Computed values

r2SCAN predicts that CuPd7 (Fm-3m) has a density of 11.54 g/cm³, a mean distance to the nearest neighbour of 2.740 Å, a lattice constant a of 7.749 Å and a mean distance from the Pd site to its 12 nearest neighbours of 2.740 Å.

r2SCAN gives AuInS2 (Pmn2_1) a density of 6.159 g/cm³, a mean distance to the nearest neighbour of 2.421 Å, a lattice constant a of 4.067 Å, a lattice constant b of 8.693 Å, a lattice constant c of 5.733 Å and a mean distance from the Au site to its 4 nearest neighbours of 2.679 Å.

r2SCAN+D4 gives BaBr6Ca2 (P-31m) a mean electronic relative permittivity of 2.887, a long-wavelength refractive index (mean over directions) of 1.699 and a birefringence (extraordinary less ordinary index) of -0.018.

DD-PBE0 gives Cl6KV (R-3) (on the lattice of RbVCl6) a theoretical smallest direct gap of 2.508 eV.

SOGGA predicts that LaAg3Al2 (Cmmm) has a theoretical band gap of 0.0 eV.

SevenNet-0 (machine-learned potential) predicts that TiTaSb (I4/mmm) has a lowest optical phonon at the zone centre (negative if imaginary) of 57.65 cm⁻¹.

HSE06 predicts that MgBeZn2Te4 (R3m) has a theoretical band gap of 2.6 eV.

PBEsol predicts that InAuCu2Sn8 (I4/mmm) has a volume of 24 Å³ per atom.

LDA predicts that YSc3Ag4 (Im-3m) has a theoretical band gap of 0.0 eV.

PET-OMAD-S+D3(BJ) (machine-learned potential) gives PbBrI (R-3m) (-1% biaxial strain in the (0001) plane) (remark: without LO-TO splitting) a highest zone-center phonon of 138 cm⁻¹.

PBEsol+DMFT gives Ni2PtSe6 (R-3) a theoretical band gap of 0.0 eV.

r2SCAN gives Ag2CdSiSe2Te2 (Fmm2) a volume of 29 Å³ per atom.

PBEsol gives InGa4Bi5 (I-4m2) a volume of 33 Å³ per atom.

HSE06 gives Ge2SSeTe2 (P3m1) (on the lattice of Sn2SSeTe2) a density of states within about 0.2 eV of the Fermi level of 0.755 states/eV per atom.

HSE06 gives Ti4Pt (R-3m) (remark: doubtful: it includes the strain energy of another functional's geometry) a formation energy of -0.5 eV per atom.

SevenNet-0 (machine-learned potential) predicts that Ag3AuCu2Sn2 (Amm2) has a shear modulus (Hill average) of 10.30 GPa, a Young's modulus (Hill average) of 29.69 GPa, a Poisson's ratio (Hill average) of 0.442, a longitudinal speed of sound in a polycrystal of 3.102 km/s, a transverse speed of sound in a polycrystal of 1.002 km/s and an elastic Debye temperature of 129.8 K.

r2SCAN predicts that MgAgInSn (P3m1) has a phonon-limited resistivity at 300 K of 21 μΩ cm.

PBEsol predicts that ClHfS2Tl (P2_1/m) has a volume of 25 Å³ per atom.

HSE06 predicts that Ag2Mn (P4/nmm) (on the lattice of TiAg2) has a magnetic moment of 1.5 μB per atom.

PBEsol gives GaAl4PSb4 (R3m) a volume of 27 Å³ per atom.

In the lab, HgIn2Se4 (I-4) shows a volume of 28.00 Å³/atom (diffraction). mBEEF gives HgIn2Se4 (P-42m) a volume of 30 Å³ per atom.

HSE06 gives Ta5Fe (P4/mmm) a magnetic moment of 0.1 μB per atom.

PET-OMat-S+D3(BJ) (machine-learned potential) predicts that LiYPtSn (F-43m) has a longitudinal speed of sound in a polycrystal of 4.449 km/s, a transverse speed of sound in a polycrystal of 2.534 km/s and an elastic Debye temperature of 318.3 K.

PBEsol predicts that MgSm2Y (P4mm) has a lowest optical phonon at the zone centre (negative if imaginary) of 69.00 cm⁻¹.